Simulation summary

* Na8Sr3MgNi4F24 (P1), element: Na: r²SCAN+U energy above rivals once emptied of Na 70 meV per atom
* BiAsI5Cl (P-1): r²SCAN+D4 magnetic moment 0.00 μB per atom
* scheelite-type NH4IO4: r²SCAN+D4 formation energy -0.42 eV per atom; vs observed: formation enthalpy -339 kJ/mol, or -0.351 eV/atom
* KAlSiO4 (P63): r2SCAN meta-GGA magnetic moment 0.00 μB per atom
* Ruddlesden-Popper Ba4Zr3S10 (I4/mmm): r²SCAN+rVV10 magnetic moment 0.00 μB per atom
* MgGeO2(OH)2 (Fdd2): r²SCAN+rVV10 calculated band gap 3.96 eV
* MoCl2 (molybdenum(II) chloride) (P-1): r²SCAN+U+rVV10 largest atomic moment 2.64 μB, magnetisation 0.00 T, lead of parallel spins over the best other order -216 meV per magnetic atom
* ScGa2 (Imma): r2SCAN meta-GGA volume 17.7 Å³ per atom; vs observed: volume 18.06 Å³/atom (diffraction)